Simulation summary

When HfTaMoO₆ (P2₁/c) is calculated with r2SCAN+U+rVV10, the highest magnetic moment on any atom is 1.72 μ_B, the magnetisation μ_0M is 0.00 T and the energy advantage of parallel spin alignment over the best alternative arrangement is -4 meV per magnetic atom.
When LiAlSi₂N₄ (Pc) is calculated with r2SCAN+rVV10, the net magnetic moment μ is 0.00 μ_B/atom.
When CdZnGa₃As₃Se₂ (Cm) is calculated with r2SCAN+rVV10, the cell volume per atom is 23.5 Å3/atom.
We ran r2SCAN on Ba₇(BO₃)₃(PO₄)Te (P6₃mc) and found that its compression modulus is 51 GPa.
We ran HSE06 on ordered Cd₀.₈Zn₀.₂Se (R3m) and found that its computed E_g^dir is 1.57 eV and its computed E_g (with SOC) is 1.43 eV.
When K5TeSe2 (I4/m) is calculated with a learned potential, on slabs that it relaxed and DFT didn't, the average surface energy of the equilibrium crystal shape from slabs relaxed with a machine-learned potential rather than DFT is 0.27 J/m2, the Wulff area fraction of the main facet family from slabs relaxed with a machine-learning potential but not with DFT is 49 %, the Wulff shape flatness (MLIP-relaxed slabs, no DFT relaxation) is 1.19, the elongation of the equilibrium crystal shape from slabs relaxed with a machine-learned potential rather than DFT is 1 and the Wulff shape sphericity (MLIP-relaxed slabs, no DFT relaxation) is 0.90.
When Ca₇Mn₁₆BeAs₁₆ (Cm) is calculated with r2SCAN, the enthalpy of formation is -0.81 eV/atom.
We ran r2SCAN on Li₃SbTe₃ (Pna2₁) and found that its compression modulus is 15 GPa.
When Ba2MoO5 (Pnma) is calculated with r2SCAN, the compression modulus is 85 GPa.
When Th₂Pa₂O₉ (P3̄m1) is calculated with r2SCAN, the ion-clamped dielectric constant (r²SCAN) is 5.17.
When LiPd₂Al (Fm3̄m) is calculated with r2SCAN, the calculated density is 7.66 g/cm^3, the E_hull (compound itself excluded from the hull) is -40 meV/atom, the cohesive energy is 4.15 eV/atom and the density of states at the Fermi level is 0.42 per eV per atom.
When LiY6Mg22 (R3m) is calculated with r2SCAN, the calculated density is 2.49 g/cm^3, the E_hull (compound itself excluded from the hull) is 19 meV/atom, the cohesive energy is 2.27 eV/atom and the density of states at the Fermi level is 0.60 per eV per atom.
When Mn₂Fe(CN)₆ (manganese ferrocyanide) (P3̄1m) is calculated with r2SCAN, the cell volume per atom is 13.3 Å3/atom.
We ran HSE06 on SrSn(PO₄)₂ (C2/c) and found that its cell volume per atom is 13.5 Å3/atom. Experimentally, it has a volume of 13.23 Å³/atom (293 K, diffraction).
We ran HSE06 on Be₂B₂O₅ (Cmc2₁) and found that its enthalpy of formation is -2.61 eV/atom.
When the (132) facet of Y₃Ni₂RhSb₃ (Imm2) (no spin) is calculated with PBEsol, the surface energy σ is 1.33 J/m2.
We ran PBEsol on CuZr₄Sn₃Te₄ (P4̄2m) and found that its cell volume per atom is 22.6 Å3/atom.
When KTi₂Ta₄Bi₂ (I4/mmm) is calculated with r2SCAN, the net magnetic moment μ is 0.00 μ_B/atom.
We ran r2SCAN+rVV10 on the (001) facet of LaScSe₃ (Pnma) and found that its surface energy σ is 0.83 J/m2.
When Cs₂₀BiAs₃S₁₆F₈ (Amm2) is calculated with HSEsol, the net magnetic moment μ is 0.00 μ_B/atom.
When the (121) facet of LaPd₃Si (Imma) is calculated with r2SCAN, the surface energy σ is 1.10 J/m2.
We ran LDA on HfPt₅In (P4/mmm) and found that its calculated density is 17.84 g/cm^3, its E_hull (compound itself excluded from the hull) is 83 meV/atom and its density of states at the Fermi level is 0.30 per eV per atom.
When Sr on Ca's site in CaInS2Cl (P3m1) is calculated with the study of a defect (r2SCAN+rVV10, against HSE06's band edges, with one trapped carrier's self-interaction removed), the mid-gap defect formation energy in the most favourable chemical-potential limit is 0.43 eV.
We ran r2SCAN on the (111) surface of Ca2SnO4 (Pbam) (remark: on (111), nearest to Ca and O) and found that its dissociation barrier of adsorbed H₂ (r2SCAN) is 0.15 eV and its r2SCAN TS energy for H₂ dissociation relative to the gas-phase molecule and clean surface is -0.01 eV.
We ran r2SCAN on In₃SbO₇ (P1̄) and found that its net magnetic moment μ is 0.00 μ_B/atom.
We ran HSE06 on RbBiSiO₅ (Pna2₁) and found that its computed E_g^dir is 2.65 eV.
When PbSnP4N8 (Pc) is calculated with r2SCAN+rVV10, the compression modulus is 105 GPa.
When RbPtGa₄Ge₂ (P4/mmm) is calculated with r2SCAN+rVV10, the compression modulus is 37 GPa.
We ran r2SCAN+rVV10 on CaO₂ (calcium peroxide) (I4/mmm) and found that its cell volume per atom is 11.8 Å3/atom.
We ran r2SCAN on Pb₂Zr₁₁N₁₀ (R3̄m) and found that its net magnetic moment μ is 0.00 μ_B/atom.
We ran RPA on RPBE's orbitals, for r2SCAN+rVV10's lowest face on Sc₂W₇ (I4/mmm) and found that its γ_RPA is 1.05 J/m2.
When the (0001) surface of Hf2Al3C4 (P63/mmc) is calculated with r2SCAN, the surface energy σ is 1.69 J/m2.